Computed values

lithium lutetium silver phosphide LiLuAg₂P₂ [P3̄m1] / r2SCAN / volume 17 Å³/atom
hafnium selenide HfSe₂ [P6₃mc] / optB88-vdW / volume 26 Å³/atom
In₄NP₂As [R3m], under 6 GPa / CHGNet 0.3.0 (machine-learned potential) (remark: doubtful: it relaxed to a cell whose proportions differ from the given one's by over 8%) / volume 22 Å³/atom
molybdenum nitride MoN₂ [P6₃/mmc], +1.6% [11̄00] uniaxial strain / r2SCAN / volume 10 Å³/atom
Sn₆STe₅ [P3̄m1], -4.5% biaxial strain parallel to (101̄0) / PBEsol / volume 28 Å³/atom
Ga₄InN₃As₂ [R3m] / vdW-DF2 / volume 19 Å³/atom
CoPtNi [Imm2] / PBEsol / volume 12 Å³/atom
rock-salt TaC [Fm-3m] / rev-vdW-DF2 / volume 11 Å³/atom [measured: volume = 11.04 Å³/atom (diffraction)]
PbAg₂GeCl₆ [R3] / PBEsol / volume 26 Å³/atom
CdP2 [I4122] / PET-OMAD-S (machine-learned potential) / volume 22 Å³/atom [measured: CdP2 (Pna21): volume = 23.07 Å³/atom (diffraction)]
L12 Ni3Fe [Pm-3m] / HSE06 / volume 11 Å³/atom [measured: volume = 11.14 Å³/atom (diffraction)]
potassium platinum chloride K₂PtCl₄ [P4/mmm] / PET-MAD-S 1.6 (machine-learned potential) / volume 29 Å³/atom [measured: volume = 29.23 Å³/atom (diffraction)]
mercury aluminum selenide HgAl₂Se₂ [C2/m] / LDA / volume 26 Å³/atom
HfCuGa₅ intermetallic [P4/mmm] / r2SCAN / volume 17 Å³/atom
MgCdTe2 [P-4m2], +3% biaxial strain in the (001) plane / PBEsol / volume 34 Å³/atom
chalcopyrite SnZnSb₂, -0.75% biaxial strain parallel to (110) / PBEsol / volume 31 Å³/atom
HgGaCl4 [P-1] / vdW-DF3-opt1 / volume 26 Å³/atom
chlorargyrite (AgCl), -1.6% [111] uniaxial strain / r2SCAN / volume 21 Å³/atom [measured: unstrained AgCl (Fm-3m): volume = 21.33 Å³/atom (diffraction)]
Na₂CsSbSe₄ [I4̄2m] / r2SCAN / volume 34 Å³/atom
Ti [P6/mmm], -0.75% uniaxial strain along [0001] / MEAM (force field) / volume 18 Å³/atom [measured: unstrained Ti (P63/mmc): volume = 17.66 Å³/atom (diffraction)]
sodium silver bromide NaAgBr₂ [R3̄m] / PBEsol / volume 24 Å³/atom
Ti₅Ta intermetallic [Cmmm] / PET-OMat-S (machine-learned potential) / volume 17 Å³/atom
KZn2AlO4 [I-42m] / LDA / volume 12 Å³/atom
BaCu₂Al intermetallic [R3̄m], +2.25% [0001] uniaxial strain / HSE06 / volume 24 Å³/atom